Calculated properties

ZnO (zinc monoxide) [R3m, no. 160] by hybrid DFT (HSE06) => atomic volume 11.9 Å³ per atom [experimental value: ZnO (P63mc): volume 11.90 Å³/atom (298 K, diffraction)]
Mn2Fe3 [Fmmm] by DFT (r2SCAN) => atomic volume 11.3 Å³ per atom
CaAg2As2 [P-3m1, no. 164] by BEEF-vdW => atomic volume 23.3 Å³ per atom
BaMgTiSe4 [P4/nbm] by DFT (r2SCAN) => atomic volume 31.6 Å³ per atom
La2YMoO6 [P1, no. 1] by hybrid DFT (HSE06) (remark: not the ground state) => atomic volume 15.5 Å³ per atom
kagome iron monogermanide by r2SCAN+rVV10 => atomic volume 14.7 Å³ per atom [experimental value: FeGe (P213): volume 12.89 Å³/atom (diffraction)]
ZnSiO3 (zinc metasilicate) [C2/m, no. 12] by DFT (r2SCAN) => atomic volume 9.4 Å³ per atom [experimental value: ZnSiO3 (C2/c): volume 11.05 Å³/atom (diffraction)]
Hf2S (dihafnium sulfide) [P6_3/mmc, no. 194] by MACE-MPA-0 (machine-learned potential) => atomic volume 19.6 Å³ per atom